{"compound": "AlLi2", "space_group": "Cmmm, orthorhombic", "method": "r²SCAN", "remark": "without LO-TO splitting", "highest zone-center phonon frequency [cm-1]": 388}
{"compound": "ordered Mg0.5Cd0.25Zn0.25Te0.75Se0.25", "space_group": "Pmm2, orthorhombic", "method": "PBEsol+U", "volume [Å³/atom]": 30.1}
{"compound": "ZrTiSi2", "space_group": "P21/m", "method": "MS-PBEl", "volume [Å³/atom]": 16.4}
{"compound": "PdCaBr5", "space_group": "C2/c, monoclinic", "method": "r2SCAN+SOC", "density of states within about 0.4 eV of the Fermi level [states/eV per atom]": 0.129}
{"compound": "wurtzite cadmium(II) sulfide", "system": "-2.25% [1-100] uniaxial strain, lateral dimensions fixed", "method": "HSE", "mean distance to the nearest neighbour [Å]": 2.526, "shortest distance from S to its first shell of neighbours [Å]": 2.526, "longest distance from S to its first shell of neighbours [Å]": 2.536}
{"compound": "Al3ZnCa2", "space_group": "R-3m, rhombohedral", "method": "HSE", "density of states within about 0.2 eV of the Fermi level [states/eV per atom]": 0.436}
{"compound": "CsC2O2", "space_group": "C2/m, monoclinic", "method": "OFR2", "formation energy [eV/atom]": -1.05}
{"compound": "RbCsGeCl4", "space_group": "I4mm, tetragonal", "system": "+2% strain applied along the [110] axis", "method": "GGA-PBEsol", "remark": "without LO-TO splitting", "highest zone-center phonon frequency [cm-1]": 203}
{"compound": "Na2ZnCl4", "space_group": "Cmmm", "method": "r²SCAN", "volume [Å³/atom]": 23.6}
{"compound": "Al3CuLa3Si2", "space_group": "P-62m, hexagonal", "method": "r²SCAN", "formation energy [eV/atom]": -0.58}
{"compound": "TlLaS2", "space_group": "R-3m, rhombohedral", "method": "TPSS", "mean electron effective mass [m_e]": 1.01}
{"compound": "AuNi4Yb", "space_group": "F-43m, cubic", "method": "HSEsol", "density of states within about 0.2 eV of the Fermi level [states/eV per atom]": 0.488, "spin polarisation near the Fermi level [%]": -65.38, "largest spin moment on one atom [μB]": 0.684}
{"compound": "AlP (aluminium phosphide)", "space_group": "P42/mnm, tetragonal", "system": "under biaxial strain of -1.5% in the (100) plane", "observed": "unstrained AlP (F-43m): smallest direct gap = 3.6 eV (298 K)", "method": "SG4", "computed smallest direct gap [eV]": 1.891}
{"compound": "BaCdO2", "space_group": "Pnma", "system": "on the lattice of SrCdO2", "method": "HSE", "computed band gap [eV]": 2.51}
{"compound": "Sn3S2Se2Te2", "space_group": "P3m1, trigonal", "method": "rVV10", "volume [Å³/atom]": 27.8}
{"compound": "Cu2O3 (dicopper trioxide)", "space_group": "Fdd2, orthorhombic", "method": "r²SCAN", "volume [Å³/atom]": 9.8}
{"compound": "Ni2LaMgP2", "space_group": "P-3m1, trigonal", "system": "under biaxial strain of -1.5% in the (11-20) plane", "method": "r²SCAN", "lowest optical phonon at the zone centre (negative if imaginary) [cm⁻¹]": 118.0}
{"compound": "SnAlPd", "space_group": "F-43m, cubic", "method": "vdW-DF3-opt1", "volume [Å³/atom]": 19.6}
{"compound": "AlAuS2", "space_group": "R-3m, rhombohedral", "method": "PBEsol+D3(BJ)", "mean electron effective mass [m_e]": 0.30}
{"compound": "Pd2CoSc3", "space_group": "P4/mmm, tetragonal", "method": "SevenNet-0 (machine-learned potential)", "volume [Å³/atom]": 17.2}
{"compound": "AlB2-type vanadium diboride", "space_group": "P6/mmm, hexagonal", "system": "+3% [0001] uniaxial strain, lateral dimensions fixed", "method": "N12", "density of states within about 0.2 eV of the Fermi level [states/eV per atom]": 0.460, "mean Fermi velocity [10⁵ m/s]": 4.323, "energy relative to the unstrained cell [meV/atom]": 11.35, "uniaxial stress, positive in tension [GPa]": 15.56}
{"compound": "TlCsSiCl5Br", "space_group": "Imm2, orthorhombic", "system": "constrained to the CsTlGeCl5Br lattice", "method": "r²SCAN", "lowest optical phonon at the zone centre (negative if imaginary) [cm⁻¹]": 13.69}
{"compound": "Li2TlPBr6", "space_group": "R-3", "method": "HSE", "formation energy [eV/atom]": -0.99}
{"compound": "In2Sc2YN5", "space_group": "Cm, monoclinic", "system": "under biaxial strain of +1.5% in the (001) plane", "method": "HSE", "computed smallest direct gap [eV]": 2.415}
{"compound": "AuCo2Fe2Ti", "space_group": "Imm2, orthorhombic", "system": "under biaxial strain of -1% in the (001) plane", "method": "GGA-PBEsol", "remark": "doubtful", "density of states within about 0.2 eV of the Fermi level [states/eV per atom]": 0.817, "spin polarisation near the Fermi level [%]": -37.78, "largest spin moment on one atom [μB]": 2.094, "energy relative to the unstrained cell [meV/atom]": 2.666, "mean in-plane stress, positive in tension [GPa]": -3.453}
{"compound": "SrPdH4", "space_group": "Immm", "method": "r2SCAN+rVV10", "volume [Å³/atom]": 12.1}
{"compound": "AuAg4Ca", "space_group": "R3m, rhombohedral", "method": "TPSS", "remark": "doubtful: it includes the strain energy of another functional's geometry", "formation energy [eV/atom]": -0.21}
{"compound": "Mo3S3SeTe2", "space_group": "Cm, monoclinic", "method": "r²SCAN", "computed smallest direct gap [eV]": 0.929}
{"compound": "Fr4BiAsN4", "space_group": "Fmm2", "method": "GGA-PBEsol", "computed band gap [eV]": 0.00}
{"compound": "tetragonal BaO2", "space_group": "I4/mmm", "system": "+1.5% uniaxial strain along [001], other dimensions held", "observed": "unstrained BaO2 (I4/mmm): highest zone-centre phonon = 843 cm⁻¹ (powder, Raman)", "method": "r²SCAN", "remark": "without LO-TO splitting", "highest zone-center phonon frequency [cm-1]": 898}
{"compound": "Ni3RuLu2", "space_group": "R-3m, rhombohedral", "system": "under biaxial strain of -1.2% in the (10-10) plane", "method": "HSE", "computed band gap [eV]": 0.00}
{"compound": "AuCuCl6", "space_group": "R-3", "method": "PET-MAD-S 1.6 (machine-learned potential)", "shear modulus (Hill average) [GPa]": 14.93, "Young's modulus (Hill average) [GPa]": 38.13, "elastic constant C11 [GPa]": 41.65, "elastic constant C12 [GPa]": 9.71, "elastic constant C13 [GPa]": 25.92, "elastic constant C33 [GPa]": 74.46}